DFT results

[DFT-PBE] tetragonal Pd3Co4Fe7 (space group #123): volume per atom = 13 Å^3/atom
[DFT-r2SCAN] monoclinic TiGeSiO6 (space group #3), biaxial ε∥ = -1%, (001) plane: volume per atom = 16 Å^3/atom
[DFT (LDA)] rhombohedral TaVLi2O6 (space group #146): volume per atom = 10 Å^3/atom
[PET-OMAD-S (machine-learned potential)] hexagonal VTaN2 (space group #174), at 6 gigapascals: volume per atom = 10 Å^3/atom
[GFN1-xTB (tight binding)] trigonal Al3Ga3PAs5 (space group #156): volume per atom = 23 Å^3/atom
[PET-OMAD-S (machine-learned potential)] Sc3AlN4 (space group Cmmm), +0.8% biaxial strain in the (001) plane: volume per atom = 11 Å^3/atom
[DFT-PBEsol] rhombohedral CrTiN2 (space group #166), at 4.5 gigapascals: volume per atom = 9 Å^3/atom
[PBE+D3(BJ)] trigonal WSSe (space group #156): volume per atom = 19 Å^3/atom
[PBE+D3(BJ)] GaSbTe3 (space group R3m): volume per atom = 29 Å^3/atom
[DFT-PBE] tetragonal CrPbO2 (space group #123): volume per atom = 14 Å^3/atom
[DFT-PBE] zinc-blende WN, at 8 gigapascals: volume per atom = 12 Å^3/atom [measured: WN (P-6m2) at ambient pressure: volume 10.23 Å³/atom (diffraction)]
[DFT-PBE] monoclinic Sn2NiCuAg4 (space group #6): volume per atom = 18 Å^3/atom
[DFT-PBEsol] monoclinic AlGa3InPAs4 (space group #8): volume per atom = 23 Å^3/atom
[DFT-r2SCAN] orthorhombic Nb2ZrHfO8 (space group #38): volume per atom = 11 Å^3/atom
[DFT-PBEsol] cubic GaMg3C (space group #221): volume per atom = 17 Å^3/atom
[DFT-PBE] cubic RhO2 (space group #225): volume per atom = 10 Å^3/atom